First-principles data

1. BaAlGeH in P3m1: PBEsol volume 20.6 Å3/atom [experimental value: volume = 21.32 Å³/atom (300 K, diffraction)]
2. MnPd$_3$Zn$_4$ in P4/mmm, under biaxial strain of +2% in the (001) plane: PBEsol DOS near E$_F$ (about ±0.2 eV) 0.401 states/eV per atom, spin polarization P close to the Fermi level -19.30 %, largest on-site spin moment 3.128 Bohr magnetons, strain energy 3.403 meV per atom, mean biaxial stress (tension positive) 2.211 GPa
3. PbSnS$_2$ in Amm2, +2% biaxial (001) strain at constant perpendicular cell length: evGW@r²SCAN (remark: doubtful: the k-points may have missed a band edge, or a crossing of bands) theoretical min. direct gap 1.740 eV
4. AgCuSO$_4$ in I$\bar{4}$: PBEsol strong-absorption onset (α = 10 μm⁻¹) 3.372 eV, R at 589 nm 12.97 %, refractive index at a wavelength of 589 nm 2.112, imaginary refractive index (589 nm) 0.151, refractive index at a wavelength of 193 nm 2.183, imaginary refractive index (193 nm) 0.824
5. BaMgC$_2$N$_4$ in R$\bar{3}$m: PBEsol lowest optical phonon frequency at Γ (imaginary shown as negative) 32.28 cm⁻¹, mean high-frequency relative permittivity 3.732, long-wavelength index of refraction (isotropic average) 1.932, birefringence (n$_e$ − n$_o$) 0.598
6. Y$_6$ScInN$_8$ in P2/m, +1.6% strain applied along the [100] axis: r2SCAN CBM effective mass 0.27 mₑ
7. YAgSi in P6$_3$/mmc: rev-vdW-DF2 DOS near E$_F$ (about ±0.2 eV) 0.321 states/eV per atom
8. In4Hf2SnO12 in P1: PET-MAD-S 1.6 (machine-learned potential) volume 12.2 Å3/atom
9. Mg$_2$TiSiN$_4$ in Pmn2$_1$, under biaxial strain of +1.5% in the (001) plane: HSE06+BSE lowest direct exciton binding energy 0.624 eV, index of refraction n at a wavelength of 589 nm accounting for electron-hole attraction 2.423
10. Hg$_3$Mn$_3$Se$_2$Te$_4$ in P3m1: SevenNet-0 (machine-learned potential) volume 32.6 Å3/atom
11. Cu2HgSnTe4 in I-42m, +3% biaxial strain in the (100) plane: optPBE-vdW strain energy 7.506 meV per atom, mean biaxial stress (tension positive) 1.243 GPa
12. Li3SbO4 in P-43n: LDA harmonic mean of the directional hole effective masses 1.561 mₑ
13. Sn$_5$SSe$_3$Te in I4mm, +1% strain applied along the [001] axis: PBEsol strain energy 0.658 meV per atom, uniaxial stress (tension positive) 0.782 GPa
14. BaCa$_2$Al in Cmcm, using the BaCa$_2$Sn cell parameters: r2SCAN DOS near E$_F$ (about ±0.2 eV) 1.026 states/eV per atom, Voigt–Reuss–Hill shear modulus 10.00 GPa, E$_{Hill}$ 25.68 GPa, Poisson's ratio (Voigt–Reuss–Hill average) 0.285, isotropic aggregate V$_P$ 3.620 km s⁻¹, speed of sound (shear waves, polycrystal) 1.985 km s⁻¹
15. Cu$_2$MnHfS$_4$ in I$\bar{4}$2m, +2% biaxial (010) strain at constant perpendicular cell length: HSE06 magnetic moment 0.00 Bohr magnetons per atom
16. scheelite-type lutetium vanadate, under biaxial strain of -3.6% in the (110) plane: r2SCAN (remark: doubtful) harmonic mean of the directional hole effective masses 1.891 mₑ
17. GdAuAl$_4$Ge$_2$ in R$\bar{3}$m: HSE06 formation energy from the elements -0.49 eV atom⁻¹
18. A15 Ti3Ir in Pm-3n, +1.5% uniaxial strain along [110]: r2SCAN (remark: doubtful: the cells may differ in a second way, such as a distortion that only some of them made, so their differences needn't come from the stated change) DOS near E$_F$ (about ±0.2 eV) 1.118 states/eV per atom
19. Hf$_5$Sb$_4$ in P6$_3$/mcm: MACE-MPA-0 (machine-learned potential) B$_0$ 115 GPa
20. Sr$_2$GeO$_2$Te$_2$ in C2/m, pressure: 3 GPa: r2SCAN CBM effective mass 1.54 mₑ
21. FeMgIn$_3$ in Pm$\bar{3}$m: OFR2 (remark: not the ground state; doubtful: it includes the strain energy of another functional's geometry) formation energy from the elements 0.26 eV atom⁻¹
22. Rb$_2$LiAsF$_6$ in Fm$\bar{3}$m, -3.6% strain along the [001] axis, no transverse cell relaxation: r2SCAN strain energy 4.507 meV per atom, uniaxial stress (tension positive) -2.985 GPa
23. Ni$_7$Ag$_4$ in C2/m: PBEsol magnetic moment 0.30 Bohr magnetons per atom
24. CoNiSn$_6$ in R$\bar{3}$: SevenNet-0 (machine-learned potential) single-crystal elastic constant C11 57.31 GPa, single-crystal elastic constant C12 57.69 GPa, single-crystal elastic constant C13 46.16 GPa, single-crystal elastic constant C33 63.94 GPa, single-crystal elastic constant C44 -70.12 GPa